Calculated properties

## InAl2GaP2Bi2 in Amm2
HSE results
volume: 27 Å³ per atom

## monoclinic As1 In1 Zr2 in Cm
r²SCAN results
volume: 22 Å³ per atom

## monoclinic Be1 Mg2 S3 in Cc
GGA-PBEsol results
lowest optical phonon at the zone centre (negative if imaginary): 92.09 cm⁻¹
mean electronic relative permittivity: 4.599
long-wavelength refractive index (mean over directions): 2.145

## rhombohedral Cs1 I1 O3 in R3m, on the lattice of RbIO3
rSCAN results
computed smallest direct gap: 2.984 eV
lab value: unstrained Cs1 I1 O3 (R3m): band gap 4.2 eV (powder)

## CuAgGa2S2Se2 in P1, on the lattice of CuAgIn2S2Se2
GGA-PBEsol results
lowest optical phonon at the zone centre (negative if imaginary): 53.65 cm⁻¹

## cubic Cu1 V7 in Im-3m
GGA-PBEsol results
remark: without LO-TO splitting
highest zone-center phonon: 309 cm⁻¹

## monoclinic Ba1 Br2 Ca2 I4 in C2
HSE results
remark: doubtful: it includes the strain energy of another functional's geometry
energy of mixing from BaCa2Br6 and BaCa2I6 in the P-31m structure: 3.188 meV/atom

## monoclinic Ga1 I4 In2 Na1 in P2/m, +1.5% uniaxial strain along [001]
r²SCAN results
longest distance from In to its first shell of neighbours: 3.514 Å
mean transverse strain: -0.580 %

## orthorhombic Ge1 O4 Zr1 in Cmmm
GAM results
lowest optical phonon at the zone centre (negative if imaginary): 134.2 cm⁻¹
mean electronic relative permittivity: 4.886
long-wavelength refractive index (mean over directions): 2.210

## rhombohedral Al4 As1 In1 P4 in R3m
GFN1-xTB (tight binding) results
elastic constant C44: 27.50 GPa
Poisson's ratio (Hill average): 0.302
Vickers hardness (empirical estimate): 4.717 GPa
longitudinal speed of sound in a polycrystal: 5.933 km/s
transverse speed of sound in a polycrystal: 3.161 km/s
elastic Debye temperature: 373.0 K

## In3SbAs2 in I-4m2
PBE0 results
computed band gap: 0.7 eV

## CdGeIn4O8 in R3m
r²SCAN results
volume: 14 Å³ per atom

## Ac4N2Te3 in C2/m
TASK results
electron effective mass: 0.49 electron masses

## orthorhombic Nb8 Sn1 in Fmmm
optB86b-vdW results
remark: doubtful: it includes the strain energy of another functional's geometry
formation energy: 0.0 eV per atom

## Fr2MnI2Cl4 in I4/mmm, +0.5% biaxial strain in the (001) plane
HSE results
volume: 36 Å³ per atom

## rhombohedral Li4 Ra1 Sb2 in R-3m
r²SCAN results
lowest optical phonon at the zone centre (negative if imaginary): 60.36 cm⁻¹

## tetragonal F1 In1 O3 Sr2 in P4/nmm
GGA-PBEsol results
hole mass (harmonic mean over directions): 0.844 m_e

## rhombohedral K1 Rh1 Se2 in R3m
rev-vdW-DF2 results
formation energy: -0.7 eV per atom

## rhombohedral Ge1 Pt2 Si1 Ti2 in R3m
DFT-LDA results
remark: doubtful
mean electronic relative permittivity: 18.62
long-wavelength refractive index (mean over directions): 4.315

## orthorhombic Cu1 Ga3 Mg2 in Pmm2
HSE results
volume: 18 Å³ per atom

## rhombohedral Al1 As5 B1 Ga3 in R3m
GGA-PBEsol results
bulk modulus: 77 GPa

## tetragonal Mg1 Pb2 S2 Se1 in I4/mmm
GGA-PBEsol results
remark: doubtful
electron effective mass: 0.24 electron masses

## monoclinic Ag1 Ga1 S1 Te1 in Cc
PET-MAD-S 1.6 (machine-learned potential) results
bulk modulus: 50 GPa

## cubic Ba1 Ca3 Te4 in Pm-3m, on the lattice of BaSr3Te4
r2SCANh results
computed band gap: 2.7 eV

## rhombohedral Ag3 S1 Se3 Ta1 in R3m
GGA-PBEsol results
electron effective mass: 0.44 electron masses

## rhombohedral F6 K1 Rh1 in R-3, at 15 GPa
PET-OMat-S (machine-learned potential) results
remark: without LO-TO splitting
highest zone-center phonon: 656 cm⁻¹

## monoclinic Ta1 Ti1 W2 in C2/m
HSE results
formation energy: 0.0 eV per atom

## monoclinic N1 O1 Sc2 in C2/m
GAM results
density of states within about 0.4 eV of the Fermi level: 0.293 states/eV per atom

## hexagonal Br1 Fr6 I1 S2 in P-6m2
r²SCAN results
formation energy: -1.4 eV per atom

## cubic B1 C4 Cu1 N4 in P-43m, -1.5% uniaxial strain along [001]
evGW0@PBEsol results
computed smallest direct gap: 5.896 eV

## hexagonal Au1 Cu1 Ta1 in P-6m2
SG4 results
volume: 15 Å³ per atom

## tetragonal Co1 Ga2 Nb1 in P4/mmm, on the lattice of VCoGa2
r²SCAN results
density of states within about 0.2 eV of the Fermi level: 0.372 states/eV per atom
mean Fermi velocity: 5.124 10⁵ m/s
spin polarisation near the Fermi level: 14.10 %
largest spin moment on one atom: 0.618 μB